Simulation summary

Al3P2As (space group P3m1), (11-20) surface, 5.9 Å film by PBE+D3(BJ) → ionisation energy 5.42 eV
WNbSe<sub>3</sub>Te (space group P3m1) by rev-vdW-DF2 → average DOS within approximately ±0.4 eV of the Fermi level 0.448 states/eV per atom
Na<sub>3</sub>SbSeS<sub>3</sub> (space group R3m), Mo-for-Sb substitution, 1/4 substitution by r²SCAN+rVV10 → calculated largest gap near E<sub>F</sub> 1.387 eV, calculated HOMO-LUMO gap 0.000 eV
Ga<sub>2</sub>TeSe, Sb-for-Te substitution in a sheet, doped with 11.1% antimony, biaxially strained in-plane by +0.5% by DFT (PBE) → out-of-plane distance between the outermost atoms 5.177 Å, ⟨d⟩ from the doped site to its 3 NNs 2.677 Å, per-atom area change ΔA/A<sub>0</sub> 0.000 %
Cd<sub>2</sub>MgS<sub>3</sub> (space group P3m1), (11-20)-oriented surface, 8.2 Å thick by DFT (PBEsol) → average nearest-neighbor distance ⟨d<sub>NN</sub>⟩ 2.434 Å, geometric slab thickness excluding atomic radii 6.564 Å, separation of the closest pair of atoms 2.377 Å
bismuth sulphide, 2D sheet by LAK → electron affinity (EA) 5.16 eV
WTi<sub>3</sub>C<sub>4</sub> (space group R-3m) by DFT (PBEsol) → lattice parameter a 3.040 Å, unit-cell edge length c 29.92 Å, volumetric mass density 7.812 g cm⁻³, average nearest-neighbor distance ⟨d<sub>NN</sub>⟩ 2.148 Å, separation of the closest pair of atoms 2.140 Å
SnS2 (space group I-42d), (110) surface, 7.6 Å film by DFT (LDA) → calculated direct band gap 1.225 eV [experimental value: bulk SnS2 (CdI2 type (C6), P-3m1): smallest direct gap 2.88 eV (direct transition, optical absorption)]
HfTiN (space group Pmn21), (100) surface, 6.2 Å film by AM05 → average DOS within approximately ±0.2 eV of the Fermi level 0.923 states/eV per atom
hafnium zirconate (space group C2/m), (100)-oriented surface, 5.9 Å thick by DFT (PBE) (remark: doubtful: the cells may differ in a second way, such as a distortion that only some of them made, so their differences needn't come from the stated change) → γ<sub>surf</sub> 0.81 J/m2
Pb5Sn2S4Se3 (space group C2), As substituting for S (site 1 of 4), 1 in 8 by DFT (PBEsol) → energy of substitution 1.22 eV
CsRbI2 (space group P4/mmm), neutral Cs-on-Rb antisite, 32-atom cell by DFT (PBEsol) → calculated largest gap near E<sub>F</sub> 3.492 eV, calculated HOMO-LUMO gap 3.492 eV
KMgBi (space group P4/nmm), (100)-oriented surface, 7.3 Å thick by HSE06@PBE → electron affinity (EA) 3.04 eV
pyrite-type palladium diantimonide, neutral native Sb interstitial, palladium-rich, 24 atoms/cell by PET-OMat-S (machine-learned potential) → E<sub>form</sub> 2.80 eV
L11 NiCu (space group R-3m), (11-20)-oriented surface, 3.7 Å thick by BLYP (remark: doubtful: it includes the strain energy of another functional's geometry) → γ<sub>surf</sub> 1.66 J/m2
Mg<sub>4</sub>Se<sub>3</sub>S (space group Pm-3m) by r²SCAN+D3(BJ)-ATM → calculated VBM–CBM gap 2.63 eV
B20 ruthenium monosilicide, (001)-oriented surface, 7.0 Å thick by DFT (PBEsol) → workfunction 4.80 eV
rutile-type silicon(IV) oxide, neutral native O interstitial, oxygen-rich, 24 atoms/cell by DFT (PBEsol) (remark: doubtful: it includes the strain energy of another functional's geometry) → E<sub>form</sub> 4.93 eV
TaWMo (space group Fmm2), (010)-oriented surface, 11.3 Å thick by DFT (PBEsol) → average DOS within approximately ±0.2 eV of the Fermi level 0.736 states/eV per atom
plumbous fluoride, film with its surfaces parallel to the (001) planes, ca. 8 Å thick, outermost lead exchanged for strontium by DFT (PBEsol) → ionisation energy 6.30 eV
rocksalt cerium monotelluride by hybrid DFT (HSE06) → calculated VBM–CBM gap 0.00 eV
BiSb<sub>3</sub>Se<sub>3</sub>Te<sub>3</sub> (space group Cm), (010)-oriented surface, 8.3 Å thick by DFT (PBE) → ionisation energy 4.94 eV
β-Sn-type indium monoantimonide by DFT (PBE) → atomic volume 28.9 Å³ per atom [experimental value: InSb (F-43m): volume 33.98 Å³/atom (diffraction)]
CdZnCl4 (space group C2/m), sheet, 2 layers by HSE06@PBE → calculated direct band gap 5.214 eV